Simulation summary

When Ta<sub>2</sub>RuCu [#139] is calculated with BLYP, the ΔE<sub>f</sub> is -0.10 eV atom⁻¹.
When AgTaW<sub>2</sub> [#35] is calculated with PET-OMat-S (machine-learned potential) (remark: doubtful: the cell is unstable against strain in DFT), the K<sub>0</sub> is 191 GPa.
We ran DFT (PBEsol) on ScAlN<sub>2</sub> [#129] and found that its a is 3.063 Å, its unit-cell parameter c is 8.419 Å, its ρ is 4.203 g/cm^3 and its nearest-neighbor distance averaged over all atoms is 2.015 Å.
We ran DFT (PBEsol) on beta-silver monoiodide [#186] (P = 4 GPa) and found that its a is 4.406 Å, its unit-cell parameter c is 7.275 Å, its ρ is 6.375 g/cm^3, its nearest-neighbor distance averaged over all atoms is 2.703 Å, its minimum first-shell distance around Ag is 2.703 Å and its longest center-to-vertex distance in the Ag coordination polyhedron is 2.710 Å. Experimentally, AgI (wurtzite, P63mc) at ambient pressure has a = 4.58, c = 7.494 Å (298 K). Experimentally, AgI (β, wurtzite, P63mc) at ambient pressure has a density of 5.67 g/cm³.
We ran PBEsol on HSE06 bands+SOC on SrGaGeH [#156] (biaxial ε<sub>∥</sub> = +1%, (0001) plane) and found that its mean mobility of electrons over crystal directions at 300 K is 208.9 cm²/(V s), its average electron mobility in the strained plane at 300 K is 285.2 cm²/(V s), its out-of-plane electron mobility at 300 K under in-plane strain is 56.44 cm²/(V s), its orientation-averaged mobility of holes at 300 K is 378.2 cm²/(V s), its ⟨μ<sub>h</sub>⟩ in the strained plane (300 K) is 430.5 cm²/(V s) and its μ<sub>h</sub> (300 K, perpendicular to the strained plane) is 273.4 cm²/(V s).
We ran PBE+D3 on alpha-lithium metaaluminate [#166] (under +2.25% shear between [0001] and [1-100]) and found that its strain energy is 0.891 meV per atom and its shear stress τ is 1.662 GPa.
We ran r2SCAN meta-GGA on IrCu [#187] (remark: without LO-TO splitting) and found that its highest-frequency Γ mode without LO–TO splitting is 244 cm⁻¹.
We ran DFT (PBEsol) on InBN<sub>2</sub> [#115] (biaxial ε<sub>∥</sub> = -1%, (001) plane) and found that its aggregate shear-wave velocity V<sub>S</sub> is 4.211 km s⁻¹ and its Θ<sub>D</sub> (elastic) is 654.4 K.
We ran PET-OMAD-S (machine-learned potential) on OsO<sub>2</sub> (osmium(IV) oxide) [#136] and found that its lowest optical-branch frequency at the BZ center (negative for an imaginary mode) is 154.1 cm⁻¹.
When rock-salt lithium iodide is calculated with DFT-LDA, the ν<sub>H</sub> is 0.229, the longitudinal sound velocity v<sub>l</sub> (polycrystalline) is 3.275 km s⁻¹, the aggregate shear-wave velocity V<sub>S</sub> is 1.942 km s⁻¹ and the Θ<sub>D</sub> (elastic) is 220.6 K. Measurements on it find a Poisson's ratio of 0.261 (rock salt, single crystal, 295 K, Hill average of single-crystal constants, ultrasonic pulse), a longitudinal speed of sound of 2.85 km/s (298 K), a transverse speed of sound of 1.609 km/s (NaCl structure, polycrystal, derived from elastic constants and density, VRH average) and a Debye temperature of 177 K (NaCl structure, 298 K, from elastic constants, from room-temperature elastic constants).
We ran DFT (PBEsol) on CuAu-ordered GaAlN<sub>2</sub> and found that its C13 is 152.3 GPa, its C33 is 274.4 GPa, its C44 is 162.0 GPa, its ν<sub>H</sub> is 0.259, its calculated Vickers hardness (empirical relation) is 16.83 GPa and its longitudinal sound velocity v<sub>l</sub> (polycrystalline) is 8.506 km s⁻¹.
We ran MACE-MPA-0 (machine-learned potential) on VRuSi [#216] and found that its cell volume per atom is 15.9 A^3/atom.
When zinc-blende GaAs [F-43m] (+0.75% shear strain between [110] and [001]) is calculated with mBJ, the electron effective mass m* is 0.08 m0. In the lab, unstrained GaAs (zincblende, F-43m) shows an electron mass of 0.068 m_e.
We ran DFT-LDA on alpha-quartz SiO2 [P3121] and found that its computed minimum direct band gap is 5.917 eV. Experimentally, SiO2 (P42/mnm) has an optical gap of 8.75 eV (single crystal, 290 K, optical absorption threshold).
When rutile zinc(II) fluoride [#136] (P = 12 GPa) is calculated with DFT (PBEsol), the lowest optical-branch frequency at the BZ center (negative for an imaginary mode) is -86.24 cm⁻¹.
We ran DFT (PBEsol) on rock-salt lanthanum monophosphide [#225] (-1.5% [001] uniaxial strain) and found that its cell volume per atom is 26.4 A^3/atom. When unstrained LaP (Fm-3m) is measured, the volume is 27.18 Å³/atom (diffraction).